With r²SCAN, we obtain for Ca2Pt2Li [Immm] a density of states within about 0.2 eV of the Fermi energy of 0.322 states/eV per atom, a Voigt–Reuss–Hill shear modulus of 31.43 GPa, a Hill-averaged Young's modulus of 81.99 GPa, a Poisson's ratio (Hill) of 0.304, an aggregate compressional wave velocity VP of 3.823 km s⁻¹ and an aggregate shear-wave velocity VS of 2.028 km s⁻¹.

With HSE, we obtain for scandium indium aluminum nitride (Sc2In3AlN6) [P3m1] an E_form of -0.74 eV atom⁻¹.

With optB88-vdW, we obtain for 1T-platinum disulfide [P-3m1] a calculated E_gap of 0.49 eV. When it is measured, the band gap is 0.95 eV (layer-type structure).

With GGA-PBEsol, we obtain for copper aluminate [Fd-3m] (+0.5% uniaxial strain along [001]) a mean atomic volume of 9.4 A^3/atom. Experiment gives unstrained CuAl2O4 (Fd-3m) a volume of 9.33 Å³/atom (diffraction).

With r²SCAN, we obtain for the Hf-Rh-Cu-Al compound Hf2RhCu3Al2 [P3m1] a crystal density of 9.503 g/cm³, a mean nearest-neighbour distance of 2.564 Å, an a-axis lattice constant of 4.185 Å, a unit-cell parameter c of 8.114 Å and an average distance from the Rh site to its 11 nearest neighbors of 2.695 Å.

Calculations on C6H12N2PdS4 [P-1] (at 1.5 GPa) with r2SCAN+D3(BJ) yield a mean atomic volume of 10.0 A^3/atom.

Calculations on the Ni-In compound NiIn5 [P4/mmm] with r²SCAN yield a density of states within about 0.2 eV of the Fermi energy of 0.525 states/eV per atom and a structural energy difference relative to the Pmma form of 71.57 meV per atom.

With SevenNet-l3i5 (machine-learned potential), we obtain for magnesium scandium hafnium oxide (MgSc2HfO6) [P-6m2] a Voigt–Reuss–Hill shear modulus of 27.90 GPa, a Hill-averaged Young's modulus of 79.18 GPa, a stiffness matrix element C11 of 227.1 GPa, a stiffness matrix element C12 of 217.3 GPa, a stiffness matrix element C13 of 92.27 GPa and a stiffness matrix element C33 of 234.1 GPa.

Calculations on manganese technetium fluoride (MnTcF6) [Fm-3m] (spins alternating (001) planes) with WC yield a net magnetization of 0.00 μB/atom.

With GGA-PBEsol, we obtain for Sc2TaFe2 [Cmmm] a density of states within about 0.2 eV of the Fermi energy of 0.635 states/eV per atom.

With WC, we obtain for CuTlTe2 [P-4m2] a stiffness matrix element C44 of 22.09 GPa, a Poisson's ratio (Hill) of 0.344, an aggregate compressional wave velocity VP of 3.058 km s⁻¹, an aggregate shear-wave velocity VS of 1.490 km s⁻¹ and a Debye temperature ΘD from the average sound velocity of 157.6 K.

With HSE, we obtain for the Ru-Pt-Ni compound Ru4PtNi [Cm] (Cm order with 50% unlike pairs) a calculated E_gap of 0.00 eV.